Within r2SCAN+rVV10, Ta₂₄InSe₇ (P4mm) is found to have a modulus of rigidity of 67 GPa and a Young's modulus of 168 GPa. Within HSE06, RbAsS₃ (Immm) is found to have a computed minimum direct energy gap of 2.25 eV. Within r2SCAN+rVV10, Cu₂HgGeTe₂Se₂ (C2) is found to have a net spin moment of 0.00 Bohr magnetons per atom. In₂SnO₅(110) surface (Cmcm) was studied in r2SCAN, where its surface energy γ equals 0.85 J/m^2. SrYAl₃O₇ (Cmm2) was studied in an estimate of Ce³⁺'s light (r2SCAN+U ΔSCF and a learned potential's force constants), where its Ce(III) luminescence Stokes shift (est.) equals 0.27 eV and its est. emission FWHM per band (Ce³⁺ doublet, 300 K) equals 218 meV. CsNO3 (Pmmn) was studied in r2SCAN+rVV10, where its net spin moment equals 0.00 Bohr magnetons per atom. Within r2SCAN, TaPt₄Zn₃ (P4/mmm) is found to have a density of 16.37 g/cm^3, a decomposition energy ΔEd (compound minus competing phases) of 9 meV per atom, a cohesive energy per atom of 5.04 eV/atom and a density of states at the Fermi level of 0.29 per eV per atom. cotunnite HfO2 (Pnma) was studied in HSE06, where its computed E_gap equals 4.98 eV. In experiments on HfO2 (phase not stated), the band gap is 5.68 eV. Within r2SCAN, ZnB₄N₄ (P3̄m1) is found to have a bulk modulus of 109 GPa. Cs₂K₂MgIn₂As₄ (Pbcm) was studied in HSE06, where its computed E_gap equals 1.65 eV. Within r2SCANh, ThNiSn (F-43m) is found to have a mean atomic volume of 23.4 Å3/atom. In experiments on it, the volume is 23.31 Å³/atom (diffraction). The (102) surface of Ni8Al2Si (P4/mmm) was studied in r2SCAN, where its work function Φ equals 4.42 eV.